Mo-Pd compound MoPd3 in I4/mmm by r2SCAN → volume 14.8 Å³ per atom
Cs3AuSn4 in Pmmn by r2SCAN → volume 43.9 Å³ per atom
LaAu5Si2 (lanthanum gold silicide) in Immm by r2SCAN → volume 19.4 Å³ per atom
V3ZnN in Cmcm by r2SCAN → volume 11.8 Å³ per atom
CaAuZnSi2 (calcium gold zinc silicide) in I-4m2 by r2SCAN → volume 18.2 Å³ per atom
Zr-Ni-Al compound Zr2NiAl in P-1 by r2SCAN → volume 17.9 Å³ per atom
La2GaAl2Ge (lanthanum gallium aluminum germanide) in P-6m2 by r2SCAN → volume 24.1 Å³ per atom
C2H2N4O2 in P21/c by r2SCAN+rVV10 → volume 10.0 Å³ per atom; vs experiment: volume 10.72 Å³/atom (173 K, diffraction)